DFT results

Within DFT-HSE06, GaNO2Zn2 in Cmc21 is found to have a calculated lowest direct bandgap of 2.67 eV and a calculated band-gap energy (incl. SOC) of 2.67 eV. In the lab, S3Ti (P21/m) shows a band gap of 1.07 eV (optical absorption). Within DFT-HSE06, S3Ti in P21/m is found to have a calculated lowest direct bandgap of 1.10 eV. Within DFT-HSE06, Ca4N2S in Pnma is found to have a calculated lowest direct bandgap of 3.01 eV. BaGeS3 in P21/c was studied in DFT-HSE06, where its calculated lowest direct bandgap equals 3.62 eV and its calculated band-gap energy (incl. SOC) equals 3.46 eV. Ca2NbO6Y in P21/c was studied in DFT-HSE06, where its calculated lowest direct bandgap equals 5.11 eV and its calculated band-gap energy (incl. SOC) equals 5.03 eV. Experiment gives Bi2O7Ti2 (Fd-3m) a band gap of 3.0 eV. Bi2O7Ti2 in Fd-3m was studied in DFT-r2SCAN, where its calculated lowest direct bandgap equals 3.06 eV. Within DFT-HSE06, Mg3Sn2O7 in Cmc21 is found to have a calculated lowest direct bandgap of 4.31 eV and a calculated band-gap energy (incl. SOC) of 4.24 eV. Zn2AsI in I-42d was studied in DFT-HSE06, where its calculated lowest direct bandgap equals 2.30 eV and its calculated band-gap energy (incl. SOC) equals 2.10 eV.